DFT results

With BEEF-vdW, we obtain for FeIr3 in Pm-3m (-1.6% uniaxial strain along [001]) a density of states within about 0.4 eV of the Fermi level of 1.107 states/eV per atom, a largest spin moment on one atom of 2.695 μB, an energy relative to the unstrained cell of 3.617 meV/atom and a uniaxial stress, positive in tension of -5.000 GPa.
With rev-vdW-DF2, we obtain for As2WTe3 in P-3m1 a density of states within about 0.4 eV of the Fermi level of 0.534 states/eV per atom.
Calculations on BeIn$_{5}$O$_{8}$ in F$\bar{4}$3m with HSE06 yield a density of states within about 0.4 eV of the Fermi level of 0.092 states/eV per atom.
With PBEsol, we obtain for PuRu2Si2 in Fmmm (+1.2% biaxial strain in the (001) plane) (remark: not the ground state) a density of states within about 0.4 eV of the Fermi level of 1.752 states/eV per atom, a largest spin moment on one atom of 4.883 μB, an energy relative to the unstrained cell of 3.883 meV/atom and a mean in-plane stress, positive in tension of 3.256 GPa.
With MN15-L, we obtain for Al$_{3}$B$_{3}$Sb$_{4}$As$_{2}$ in P3m1 (-1.6% (0001) biaxial strain) a density of states within about 0.4 eV of the Fermi level of 0.112 states/eV per atom.
With PBEsol, we obtain for Bi2O5 in C2/c a density of states within about 0.4 eV of the Fermi level of 0.550 states/eV per atom.
Calculations on Pt$_{2}$Al in Pmma (-3% (100) biaxial strain) with rMS-RPBEl yield a density of states within about 0.4 eV of the Fermi level of 0.246 states/eV per atom.
Calculations on Sn$_{4}$SeS$_{3}$Te$_{4}$ in Cm (strained +3.6% in shear between [010] and [100]) with HSE06+D3(BJ) yield a density of states within about 0.4 eV of the Fermi level of 0.098 states/eV per atom.
With MGGAC, we obtain for Ba2Cu2BiAs in P-6m2 (at 1 GPa) a density of states within about 0.4 eV of the Fermi level of 0.174 states/eV per atom.
Calculations on Ag$_{2}$CuNTe$_{4}$ in I$\bar{4}$ with r²SCAN+SOC yield a density of states within about 0.4 eV of the Fermi level of 0.409 states/eV per atom.
Calculations on IrAlO$_{4}$ in Pmmm (Pmmm ordered phase, 50% dissimilar pairs) with r²SCAN-L yield a density of states within about 0.4 eV of the Fermi level of 0.408 states/eV per atom and a largest spin moment on one atom of 0.016 μB.
Calculations on Sc$_{6}$Cu$_{2}$Ga$_{3}$Sn in I4mm with PBEsol yield a density of states within about 0.4 eV of the Fermi level of 0.720 states/eV per atom.
With LDA+U, we obtain for Mg2GdPd in I4/mmm (remark: doubtful: it relaxed to a cell whose proportions differ from the given one's by over 8%) a density of states within about 0.4 eV of the Fermi level of 0.625 states/eV per atom and a largest spin moment on one atom of 7.046 μB.
With N12, we obtain for Ge5S3Se6Te in P3m1 a density of states within about 0.4 eV of the Fermi level of 0.337 states/eV per atom.
Calculations on Cr$_{4}$InTe$_{8}$ in F$\bar{4}$3m (ferromagnetic alignment) with PBEsol yield a density of states within about 0.4 eV of the Fermi level of 0.329 states/eV per atom, a spin polarisation near the Fermi level of 59.91 % and a largest spin moment on one atom of 2.914 μB.
With HSEsol, we obtain for RuCo2IrRh2Al6 in Pmm2 (Pmm2 order with 50% unlike pairs) a density of states within about 0.4 eV of the Fermi level of 0.133 states/eV per atom.
With HSE06, we obtain for Ba$_{4}$BiO$_{6}$ in R$\bar{3}$c (+2.4% (10$\bar{1}$0) biaxial strain, out-of-plane dimension fixed) a density of states within about 0.4 eV of the Fermi level of 0.227 states/eV per atom, an energy relative to the unstrained cell of 11.90 meV/atom and a mean in-plane stress, positive in tension of 3.910 GPa.
Calculations on Cu$_{3}$GeTe$_{2}$ in P6$_{3}$/mmc with rev-vdW-DF2 yield a density of states within about 0.4 eV of the Fermi level of 0.329 states/eV per atom.
Calculations on Y$_{2}$Au$_{2}$ZnHg$_{2}$ in P$\bar{1}$ (P$\bar{1}$ ordered phase, 25% dissimilar pairs) with r2SCAN (remark: doubtful: a label or description may not fit the structure that was computed) yield a density of states within about 0.4 eV of the Fermi level of 0.479 states/eV per atom and an energy relative to the Cm order of 14.95 meV/atom.
Calculations on Pd$_{8}$Sn$_{3}$ in C2/m (+1.5% axial strain in the [100] direction) with PBEsol (remark: doubtful: the average over energy may be far from the value at the Fermi level itself, and can even change the other way) yield a density of states within about 0.4 eV of the Fermi level of 0.446 states/eV per atom.
Calculations on Ti2TaMoC3 in P-1 with r²SCAN+D3(BJ)+SOC yield a density of states within about 0.4 eV of the Fermi level of 0.415 states/eV per atom.
With AM05, we obtain for Y6Al3O2 in I4/mmm (on the lattice of Y6In3O2) a density of states within about 0.4 eV of the Fermi level of 0.639 states/eV per atom.
Calculations on Mn$_{2}$FeNi$_{9}$ in P$\bar{3}$m1 with PBEsol yield a density of states within about 0.4 eV of the Fermi level of 0.937 states/eV per atom, a spin polarisation near the Fermi level of -3.02 % and a largest spin moment on one atom of 3.157 μB.
Calculations on Ti$_{2}$TaNbCo$_{12}$ in P4/mmm (+1.6% axial strain in the [100] direction) with r²SCAN+rVV10 yield a density of states within about 0.4 eV of the Fermi level of 1.014 states/eV per atom.
Calculations on ReMo3S6Te2 in No. 8 (at 2 GPa) with rev-vdW-DF2 yield a density of states within about 0.4 eV of the Fermi level of 0.255 states/eV per atom.
Experimentally, CrAu4 (Au4X structure, I4/m) has an ordered moment of 3.2 μB (for Cr, literature magnetic measurement). Calculations on CrAu$_{4}$ in I4/m (magnetic ordering: UUD) with HISS yield a density of states within about 0.4 eV of the Fermi level of 0.247 states/eV per atom, a spin polarisation near the Fermi level of -1.70 %, a largest spin moment on one atom of 4.166 μB and an energy relative to the parallel start of -32.74 meV per Cr atom.
With r2SCAN, we obtain for Ti$_{4}$MoSe$_{8}$ in C2/m a density of states within about 0.4 eV of the Fermi level of 0.506 states/eV per atom, a spin polarisation near the Fermi level of -5.90 % and a largest spin moment on one atom of 1.567 μB.
With PBEsol, we obtain for Ag3SiTe4 in Pmn21 a density of states within about 0.4 eV of the Fermi level of 0.488 states/eV per atom.
Calculations on Zr3TiPt4Pd8 in I4/mmm with LDA yield a density of states within about 0.4 eV of the Fermi level of 0.567 states/eV per atom.
Calculations on MoCo$_{3}$ in R$\bar{3}$m with PBEsol yield a density of states within about 0.4 eV of the Fermi level of 0.933 states/eV per atom, a spin polarisation near the Fermi level of -2.44 % and a largest spin moment on one atom of 0.271 μB.
With LDA, we obtain for Sn3Pt2Se10 in P-3m1 a density of states within about 0.4 eV of the Fermi level of 0.136 states/eV per atom.
Calculations on Hf$_{3}$C$_{2}$Sb in P6$_{3}$/mmc (+1.5% (0001) biaxial strain) with BEEF-vdW yield a density of states within about 0.4 eV of the Fermi level of 0.363 states/eV per atom, an energy relative to the unstrained cell of 6.948 meV/atom and a mean in-plane stress, positive in tension of 4.625 GPa.